Simulation summary

formula & space group & case & theory & remark & result & observed \\
\hline
orthorhombic FeNi$_{3}$ & Cmmm, No. 65 & - & DFT-r2SCAN & - & volume 11 Å³ per atom & FeNi3 (Pm-3m): volume 11.14 Å³/atom (diffraction) \\
triclinic Ga$_{2}$Al$_{2}$Ge$_{9}$SiO$_{26}$ & P-1, No. 2 & - & r2SCAN+rVV10 & - & density 5.87 g/cm³; energy above competing phases 37 meV/atom; cohesive energy 5.39 eV/atom & - \\
triclinic Ni$_{2}$In$_{2}$O$_{7}$ & P-1, No. 2 & - & DFT-r2SCAN & - & formation energy -1.0 eV per atom & - \\
monoclinic WO$_{3}$ & Cc, No. 9 & - & r2SCAN+U & - & density 5.70 g/cm³; energy above competing phases 25 meV/atom & WO3 (P21/c): density 7.1369 g/cm³ (specific gravity) \\
orthorhombic Sc$_{8}$Al & Cmcm, No. 63 & - & DFT-r2SCAN & - & shear modulus 35 GPa; Young's modulus 87 GPa & - \\
HfZr2N3 & P-3m1 & - & DFT-r2SCAN & - & bulk modulus 268 GPa & - \\
monoclinic Hf$_{7}$TeO$_{16}$ & P2$_{1}$, No. 4 & - & DFT-r2SCAN & - & shear modulus 93 GPa; Young's modulus 241 GPa & - \\
monoclinic KBa$_{3}$SbTe$_{2}$ & Cc, No. 9 & - & r2SCAN+rVV10 & - & bulk modulus 27 GPa & - \\
monoclinic Au$_{6}$AlSe$_{2}$ & P2$_{1}$/m, No. 11 & - & DFT-r2SCAN & - & formation energy -0.2 eV per atom & - \\
LaNiAl & Pnma & - & DFT-r2SCAN & - & formation energy -0.5 eV per atom & - \\
TaReO6 & P21 & interstitial Ag & DFT-r2SCAN & may include the filling of a band & binding energy of one added Ag atom -0.06 eV & - \\
Ba2ZnAs2S6 & P21 & (100) surface, against: CdTe & r2SCAN+rVV10 & - & semilocal ionisation energy 5.22 eV; semilocal electron affinity 3.19 eV & - \\
monoclinic Nb$_{2}$Sb$_{3}$S$_{4}$ & Pm, No. 6 & - & r2SCAN+D4 & - & magnetic moment 0.0 μB per atom & - \\
orthorhombic TiCuAg$_{2}$ & Pmmn, No. 59 & (100) surface plane & DFT-r2SCAN & - & work function 3.9 eV & - \\
Zn29PdO30 & Cm & - & DFT-r2SCAN & - & magnetic moment 0.0 μB per atom & - \\
K4Hg2PoSe & R-3m & neutral Se vacancy & r2SCAN+rVV10 & - & change of the net moment by a vacancy 0.00 μB & - \\
C3S2 & Cmce & - & r2SCAN+rVV10 & - & volume 20 Å³ per atom & - \\
MgSnO2(OH)2 & C2/m & - & DFT-HSE06 & - & calculated band gap 4.8 eV & - \\
Cs2SnTe3 & Cmce & - & r2SCAN+rVV10 & - & volume 43 Å³ per atom & - \\
NaLiO & P4/nmm & - & DFT-r2SCAN & - & shear modulus 34 GPa; Young's modulus 86 GPa & - \\
monoclinic PdPtF$_{8}$ & C2, No. 5 & - & r2SCAN+rVV10 & - & shear modulus 23 GPa; Young's modulus 60 GPa & - \\
cubic Mg$_{27}$Te$_{17}$Se$_{6}$S$_{4}$ & F-43m, No. 216 & - & DFT-HSE06 & - & calculated band gap 2.7 eV & - \\
BaRu2Sb2 & I4/mmm & - & DFT-r2SCAN & - & bulk modulus 63 GPa & - \\
hexagonal SiC & P-6m2, No. 187 & - & DFT-HSE06 & - & calculated least direct gap 2.77 eV; density 3.21 g/cm³; energy above competing phases 67 meV/atom & SiC (3C, F-43m): smallest direct gap 6.0 eV (298 K); SiC (4-layer polytype, P63mc): density 3.21 g/cm³ (ceramic, sintered, mixed 4H/6H, powder with 0.6 wt% O) \\